DFT results

Calculations on Rb2CuVS4 [Fddd] (on the r2SCAN+rVV10 structure) with G0W0 from r²SCAN yield a computed Eg (direct) of 2.75 eV.
Calculations on antifluorite Mg2Pb with HSE06, corrected for spin-orbit coupling yield a formation enthalpy of -0.17 eV atom⁻¹. When it is measured, the formation enthalpy is -52.72 kJ/mol (antifluorite, 300 K).
With AM05, we obtain for rock salt CrN (remark: the same as without the splitting, since it is a metal in AM05) a top Γ-point phonon frequency ν_max with the long-range dipole-dipole (LO-TO) correction of 366 cm^-1.
Calculations on CaCuP2O7 [P21/c] with HSE06+D3 yield a low-frequency dielectric constant of 7.5. In the lab, CaCuP2O7 (P21/c) shows a static permittivity of 7.33 (ceramic, at microwave frequency).
With vdW-DF3-opt2, we obtain for γ-CuI a G (polycrystalline average) of 14.2 GPa, an aggregate Young's modulus of 38.5 GPa, an orientation-averaged Poisson's ratio of 0.354, a second-order elastic constant C11 of 54.6 GPa, a second-order elastic constant C12 of 38.5 GPa and a second-order elastic constant C13 of 38.5 GPa. As measured, it has a C11 of 45.1 GPa (sphalerite) and a C12 of 30.7 GPa (sphalerite).
Calculations on AlB2-type MgB2 with PET-OMATPES (a learned potential that was trained on r²SCAN), at its own relaxed structure and not DFT's yield a volume per atom of 9.5 Å3/atom. When it is measured, the volume is 9.68 Å³/atom (diffraction).
Calculations on chalcopyrite-type ZnSiP2 with revPBE yield a formation enthalpy of -0.33 eV atom⁻¹. In experiments on it, the formation enthalpy is -123.9 kJ/mol.
With vdW-DF3-opt2, we obtain for 1T-VSe2 (remark: the same as without the splitting, since it is a metal in vdW-DF3-opt2) a top Γ-point phonon frequency ν_max with the long-range dipole-dipole (LO-TO) correction of 339 cm^-1.
Calculations on scheelite-type PbWO4 [I41/a] with PBE0 yield a G (polycrystalline average) of 25.0 GPa, an aggregate Young's modulus of 67.2 GPa, an orientation-averaged Poisson's ratio of 0.342, a second-order elastic constant C11 of 108 GPa, a second-order elastic constant C12 of 65.0 GPa and a second-order elastic constant C13 of 50.9 GPa.
Calculations on Fe2(SeO3)3 [P63/m] with rVV10 yield an a of 7.898 Å and a unit cell dimension c of 7.450 Å. Experimentally, it has a = 7.872, c = 7.326 Å (293 K, diffraction).
Calculations on pyrite FeS2 [Pa-3] with revPBE yield a bulk modulus B of 147 GPa. In experiments on it, the bulk modulus is 142.7 GPa (pyrite, 298 K, adiabatic, from single-crystal constants).
Calculations on RTP (RbTiO(PO4)) with BLYP yield a formation enthalpy of -2.66 eV atom⁻¹.
With HSE06, we obtain for cubic SrF2 [Fm-3m] (structure from r2SCAN relaxation) a computed bandgap of 9.00 eV.
Calculations on LiF [Fm-3m] with r²SCAN, at 300 K with vibrations yield a volume per atom of 8.3 Å3/atom. Measurements on it find a volume of 8.17 Å³/atom (diffraction).
Calculations on rhombohedral Bi2Te3 [R-3m] with r²SCANh yield a G (polycrystalline average) of 12.6 GPa, an aggregate Young's modulus of 31.3 GPa, an orientation-averaged Poisson's ratio of 0.242, a second-order elastic constant C11 of 63.8 GPa, a second-order elastic constant C12 of 16.7 GPa and a second-order elastic constant C13 of 10.0 GPa. When Bi2Te3 (R-3m) is measured, the shear modulus is 18 GPa (polycrystal, 300 K, resonant ultrasound), the Young's modulus is 47 GPa (polycrystal, 300 K, resonant ultrasound), the C11 is 68.47 GPa (single crystal, 300 K), the C12 is 21.8 GPa (280 K, ultrasound) and the C13 is 27 GPa (280 K, ultrasound).
With PBEsol, we obtain for CaB4O7 [P21/c] a volume per atom of 9.9 Å3/atom.
Calculations on WB4 [P63/mmc] with r²SCAN0 yield a G (polycrystalline average) of 241 GPa, an aggregate Young's modulus of 578 GPa, an orientation-averaged Poisson's ratio of 0.201, a second-order elastic constant C11 of 604 GPa, a second-order elastic constant C12 of 140 GPa and a second-order elastic constant C13 of 101 GPa.
With r²SCAN0, we obtain for monoclinic SmPO4 a formation enthalpy of -3.37 eV atom⁻¹. In experiments on SmPO4 (P21/c), the formation enthalpy is -1966 kJ/mol (monazite, powder, 298.15 K, high temperature drop solution calorimetry).
Calculations on B2 GdRh with r²SCAN0 yield a magnetic moment per atom of 3.44 Bohr magnetons per atom. When GdRh (phase not stated) is measured, the saturation moment per atom is 3.3 μB (4.2 K).
Calculations on Na3WO4Cl [P4/nmm] with SCAN yield a computed Eg (direct) of 5.32 eV.
With rev-vdW-DF2, we obtain for Eu3S4 [I-43d] a volume per atom of 21.9 Å3/atom. As measured, Eu3S4 (I-43d) has a volume of 22.14 Å³/atom (diffraction).
Calculations on CaMg2 [P63/mmc] with r2SCAN yield an a of 6.232 Å and a unit cell dimension c of 10.083 Å. As measured, it has a = 6.23, c = 10.12 Å (hexagonal, phase in as-cast multiphase Mg-Ca-Mn-Zr-Y alloy, XRD).
Calculations on TiOBr [Pmmn] with LDA yield a volume per atom of 16.8 Å3/atom. In the lab, TiOBr (Pmmn) shows a volume of 18.77 Å³/atom (diffraction).
With HSE06, corrected for spin-orbit coupling, we obtain for SrBi2Nb2O9 [Cmc21] a computed bandgap of 3.79 eV. As measured, SrBi2Nb2O9 (Cmc21) has a band gap of 3.43 eV (powder, UV-visible absorption edge).
With PBE+D3, we obtain for IrGe [Pnma] a volume per atom of 15.5 Å3/atom. When it is measured, the volume is 15.37 Å³/atom (diffraction).
Calculations on CsSnI3 [Pnma] (lattice parameters and atomic positions from r2SCAN+rVV10) with G0W0 from r²SCAN (remark: it relaxed far from the starting structure) yield a computed Eg (direct) of 1.53 eV.
Calculations on Pd2In3 [P-3m1] with LDA yield a volume per atom of 19.0 Å3/atom.
With PBE, we obtain for red bronze KMo3O9 a magnetic moment per atom of 0.00 Bohr magnetons per atom.
With AM05, we obtain for Na2IrO3 [C2/m] an Ir spin moment of 0.44 μB. Experiment gives it an ordered moment of 0.22 μB (single crystal, for Ir, single-crystal neutron diffraction).
Calculations on CaPtO3 [Cmcm] with vdW-DF3-opt2 yield a second-order elastic constant C33 of 316 GPa, a second-order elastic constant C44 of 69.0 GPa and a second-order elastic constant C66 of 88.9 GPa.
Calculations on C14 YOs2 [P63/mmc] with vdW-DF3-opt2 yield an Os spin moment of 0.00 μB.
Calculations on Tl3VS4 [I-43m] with PBE+D3 yield an a of 7.500 Å. In the lab, it shows a = 7.504 Å (diffraction).